| Compound | Symmetry | Case | expt. | Theory | Remark | Result |
|---|---|---|---|---|---|---|
| wurtzite ZnO | P63mc | - | band gap 3.3 eV (hexagonal) | DFT-PBEsol | - | calculated smallest direct gap 0.761 eV |
| O3Sc2 | C2/m | under an applied pressure of 4 GPa | O3Sc2 (Ia-3) at ambient pressure: volume 11.92 Å³/atom (diffraction) | rigid-ion Morse (force field) | - | volume 11.9 Å³/atom |
| Ge6Mn6Sc | P6/mmm | under uniaxial strain of +1% in the [1-100] direction | - | DFT-PBE | - | mean transverse strain -0.203 % |
| NbN | I41md | -2.25% biaxial strain in the (001) plane | - | DFT-PBE | - | energy relative to the unstrained cell 28.43 meV/atom; mean in-plane stress, positive in tension -18.92 GPa |
| CDy2F2 | P-3m1 | - | - | SevenNet-l3i5 (machine-learned potential) | - | bulk modulus 110 GPa |
| O5Pb3Ti | I4/mcm | - | - | MACE-MPA-0 (machine-learned potential) | - | volume 16.3 Å³/atom |
| N8Nb4Ta3Zr | P3m1 | - | - | WC | - | density of states within about 0.4 eV of the Fermi level 0.239 states/eV per atom |
| RbAgIn2Br8 | P-1 | - | - | DFT (r2SCAN) | - | longest distance from In to its first shell of neighbours 2.826 Å |
| Bi2ZrWO8 | C2 | - | - | MACE-MPA-0 (machine-learned potential) | - | volume 14.0 Å³/atom |
| AlAsGaSb | P3m1 | cell parameters taken from GaAlPSb | - | PBE+D3 | - | shear modulus (Hill average) 34.27 GPa; Young's modulus (Hill average) 89.03 GPa; elastic constant C11 125.0 GPa; elastic constant C12 54.17 GPa; elastic constant C13 39.29 GPa |
| B2NiPd | Pmn21 | - | - | PET-OMat-S (machine-learned potential) | - | lowest optical phonon at the zone centre (negative if imaginary) 115.1 cm⁻¹ |
| CrF3 | R-3c | AFM, alternating (0001) planes | - | PBEsol+U | - | magnetic moment 0.00 μB/atom |
| NaO8Se2V | C2/m | - | - | DFT (r2SCAN) | - | magnetic moment 0.00 μB/atom |
| rutile-type MoO2 | - | - | formation enthalpy -130 kcal/mol (tetragonal, TiO2 type, 298 K) | TPSS | - | formation energy -1.86 eV/atom |
| Co2FeNi | P4/mmm | under uniaxial strain of +2% in the [100] direction | - | DFT-PBE | - | magnetic moment 1.53 μB/atom |
| Al4As4In3P3 | R3m | (0001) in-plane biaxial strain of +1.6% | - | DFT-PBEsol | - | strain normal to the (0001) plane -0.889 % |
| Sn2GeSiO8 | C2 | -1.5% biaxial strain in the (001) plane | - | DFT-PBEsol | - | calculated smallest direct gap 2.615 eV |
| BiSb3SeTe5 | R3m | -2% biaxial strain in the (0001) plane | - | PBE+D3(BJ) | - | strain normal to the (0001) plane 2.253 % |
| In3Ni2 | P-3m1 | - | - | DFT-PBEsol | - | density of states within about 0.2 eV of the Fermi level 0.339 states/eV per atom; Drude plasma energy (mean over directions) 5.183 eV; Drude plasma energy (in the basal plane) 5.549 eV; Drude plasma energy (along c) 4.359 eV; resistivity times mean free path, ρλ (mean over directions) 14.06 10⁻¹⁶ Ω m²; resistivity times mean free path, ρλ (in the basal plane) 12.49 10⁻¹⁶ Ω m² |
| HgSeTe2Zn2 | P3m1 | - | - | SevenNet-0 (machine-learned potential) | - | shear modulus (Hill average) 13.11 GPa; Young's modulus (Hill average) 35.57 GPa; elastic constant C11 58.50 GPa; elastic constant C12 30.60 GPa; elastic constant C13 30.46 GPa; elastic constant C33 73.56 GPa |
| NbSi3V4 | I4/mcm | (001) in-plane biaxial strain of +3.6% | - | DFT (r2SCAN) | - | strain normal to the (001) plane -2.145 % |
| O5SiZn3 | P4/nmm | (001) in-plane biaxial strain of -0.5% | - | DFT-PBE | doubtful | hole mass (harmonic mean over directions) 1.474 m_e |
| AsCs2FeI | Ima2 | - | - | DFT (LDA) | - | volume 34.4 Å³/atom |
| InBNAs | P3m1 | - | - | DFT-PBE | - | volume 15.3 Å³/atom |